Calculated properties

Compound; Symmetry; System; Functional; Remark; Result; expt.
TiPtSi; #119; -0.8% biaxial strain in the (001) plane, indexed on the ordered cell; MS2; -; "theoretical maximum bandgap in the neighbourhood of the Fermi energy 1.076 eV; theoretical energy separation between the highest filled and lowest empty states 1.076 eV"; -
InGa3Se3S; #156; neutral Se antisite on the In site (Se_In), 32-site supercell; HSE06@PBE; -; "theoretical maximum bandgap in the neighbourhood of the Fermi energy 0.895 eV; theoretical energy separation between the highest filled and lowest empty states 0.398 eV; M_tot per cell 0.989 μB; largest local magnetic moment (spin contribution) 0.265 μB"; -
SnSi7C8; #8; Bi-for-Si substitution (Bi_Si) (site 4 of 7), with 14.3% bismuth; PBE; -; "theoretical maximum bandgap in the neighbourhood of the Fermi energy 0.818 eV; theoretical energy separation between the highest filled and lowest empty states 0.000 eV"; -
MgZnO2; Cm; Cu substituting for Mg (site 4 of 4), 1 in 8; HSE06; doubtful; theoretical maximum bandgap in the neighbourhood of the Fermi energy 2.895 eV; Mg0.5Zn0.5O (alloy): band gap = 4.5 eV (film)
KLuS2; #166; neutral interstitial S (S_i), 28-site supercell; HSE06@PBE; -; "theoretical maximum bandgap in the neighbourhood of the Fermi energy 3.538 eV; theoretical energy separation between the highest filled and lowest empty states 3.538 eV"; KLuS2 (R-3m): optical gap = 4.03 eV (at room temperature, by photoluminescence excitation, on Eu-doped single-crystalline platelets)
InGa3S4; P3m1; neutral Ga vacancy (site 1 of 3), 32-atom cell; PBE+D3(BJ); -; "theoretical maximum bandgap in the neighbourhood of the Fermi energy 0.753 eV; theoretical energy separation between the highest filled and lowest empty states 0.000 eV"; -
Ge3Si3N8; #9; Ga-for-Ge substitution (Ga_Ge) (site 1 of 3), 1 of 6 replaced; HSE03; -; "theoretical maximum bandgap in the neighbourhood of the Fermi energy 3.832 eV; theoretical energy separation between the highest filled and lowest empty states 0.000 eV"; -
CdZnSSe; #160; -; HSE06@PBE; -; "theoretical maximum bandgap in the neighbourhood of the Fermi energy 2.139 eV; theoretical energy separation between the highest filled and lowest empty states 2.139 eV"; Cd0.5Zn0.5S0.5Se0.5 (wurtzite, P63mc): band gap = 2.43 eV (film, 300 K, optical transmission)
SnGeSb4Te8; -; Pb-for-Sb substitution (Pb_Sb) (site 3 of 4) in a sheet, with 25% lead; optB88-vdW; -; "theoretical maximum bandgap in the neighbourhood of the Fermi energy 0.438 eV; theoretical energy separation between the highest filled and lowest empty states 0.000 eV"; -
Sc2InAl2N5; #160; -; PBE0; -; "theoretical maximum bandgap in the neighbourhood of the Fermi energy 2.689 eV; theoretical energy separation between the highest filled and lowest empty states 2.689 eV"; -
SnGe3Si2N8; Pm; -; PBEsol; -; "theoretical maximum bandgap in the neighbourhood of the Fermi energy 1.925 eV; theoretical energy separation between the highest filled and lowest empty states 1.925 eV"; -
C; Fd-3m; Sb substituting for C, 1 in 54; PBEsol; -; "theoretical maximum bandgap in the neighbourhood of the Fermi energy 3.414 eV; theoretical energy separation between the highest filled and lowest empty states 0.000 eV"; undoped C (diamond, Fd-3m): band gap = 5.5 eV (298 K)
CsAlH4; Pnma; -; PBE; -; "theoretical maximum bandgap in the neighbourhood of the Fermi energy 5.064 eV; theoretical energy separation between the highest filled and lowest empty states 5.064 eV"; -
YSc2AlN4; #3; neutral Al antisite on the Y site (Al_Y) (site 2 of 2), 32-site supercell; HSEsol; -; "theoretical maximum bandgap in the neighbourhood of the Fermi energy 2.023 eV; theoretical energy separation between the highest filled and lowest empty states 2.023 eV"; -
zinc-blende CdSe; F-43m; -; HSE06@PBE; -; "theoretical maximum bandgap in the neighbourhood of the Fermi energy 1.370 eV; theoretical energy separation between the highest filled and lowest empty states 1.370 eV"; band gap = 1.7 eV (zincblende, 300 K)
InCu7O4; C2/m; neutral Cu vacancy (site 4 of 4), 24-atom cell; LDA; -; "theoretical maximum bandgap in the neighbourhood of the Fermi energy 0.418 eV; theoretical energy separation between the highest filled and lowest empty states 0.000 eV"; -
In2GaAlAs4; Pmm2; Sn substituting for Ga, 1 in 4; TPSS; -; "theoretical maximum bandgap in the neighbourhood of the Fermi energy 0.449 eV; theoretical energy separation between the highest filled and lowest empty states 0.000 eV"; -
perovskite KMgF3; Pm-3m; neutral F vacancy, 40-atom cell; PBEsol; -; "theoretical maximum bandgap in the neighbourhood of the Fermi energy 5.185 eV; theoretical energy separation between the highest filled and lowest empty states 0.970 eV"; -
Mg3Cd3S4Se2; #8; neutral S monovacancy (V_S) (site 4 of 4), 36-site supercell; PBEsol; -; "theoretical maximum bandgap in the neighbourhood of the Fermi energy 0.846 eV; theoretical energy separation between the highest filled and lowest empty states 0.846 eV"; -
K3TaO8; #121; -; LDA; -; "theoretical maximum bandgap in the neighbourhood of the Fermi energy 3.097 eV; theoretical energy separation between the highest filled and lowest empty states 3.097 eV"; -
CdZn2In2O6; #160; -; LDA; -; "theoretical maximum bandgap in the neighbourhood of the Fermi energy 0.218 eV; theoretical energy separation between the highest filled and lowest empty states 0.218 eV"; -
t-ZrO2; -; -; PBE0@PBE; -; "theoretical maximum bandgap in the neighbourhood of the Fermi energy 6.803 eV; theoretical energy separation between the highest filled and lowest empty states 6.803 eV"; band gap = 5.8 eV (tetragonal)
KS; #189; -; HSE06@PBE; -; "theoretical maximum bandgap in the neighbourhood of the Fermi energy 2.513 eV; theoretical energy separation between the highest filled and lowest empty states 2.513 eV"; -
MoWS2Te2; P3m1; -; r²SCANh; -; "theoretical maximum bandgap in the neighbourhood of the Fermi energy 0.940 eV; theoretical energy separation between the highest filled and lowest empty states 0.940 eV"; -
GeSi2N4; #11; neutral Si monovacancy (V_Si) (site 1 of 2), 28-site supercell; HSE06+D3(BJ); -; "theoretical maximum bandgap in the neighbourhood of the Fermi energy 2.606 eV; theoretical energy separation between the highest filled and lowest empty states 0.000 eV; largest local magnetic moment (spin contribution) 0.785 μB"; -
GaAl7N8; #25; neutral H in an interstitial position (H_i), 32-site supercell; PBEsol; -; "theoretical maximum bandgap in the neighbourhood of the Fermi energy 3.091 eV; theoretical energy separation between the highest filled and lowest empty states 0.000 eV"; -
MgCdSn2O6; #146; In-for-Sn substitution (In_Sn) (site 2 of 2), with 12.5% indium; RPBE; -; "theoretical maximum bandgap in the neighbourhood of the Fermi energy 1.794 eV; theoretical energy separation between the highest filled and lowest empty states 0.000 eV"; -
CdMg3SeTe3; Pmm2; Ga substituting for Mg (next to 1 Se and 3 Te), 1 in 12; WC; -; "theoretical maximum bandgap in the neighbourhood of the Fermi energy 1.339 eV; theoretical energy separation between the highest filled and lowest empty states 0.000 eV"; -
MgCdS2O8; #38; -; PBE+D3; -; "theoretical maximum bandgap in the neighbourhood of the Fermi energy 3.752 eV; theoretical energy separation between the highest filled and lowest empty states 3.752 eV"; -
zincblende AlAs; #216; -; HSEsol; -; "theoretical maximum bandgap in the neighbourhood of the Fermi energy 2.084 eV; theoretical energy separation between the highest filled and lowest empty states 2.084 eV"; band gap = 2.16 eV (approximate)
Rb2Mg2SbBi; #99; -; MS2; -; "theoretical maximum bandgap in the neighbourhood of the Fermi energy 0.942 eV; theoretical energy separation between the highest filled and lowest empty states 0.942 eV"; -
In4TeSe2S; #156; neutral Se monovacancy (V_Se) (site 1 of 2), 32-site supercell; HSE06@PBE; -; "theoretical maximum bandgap in the neighbourhood of the Fermi energy 0.704 eV; theoretical energy separation between the highest filled and lowest empty states 0.704 eV"; -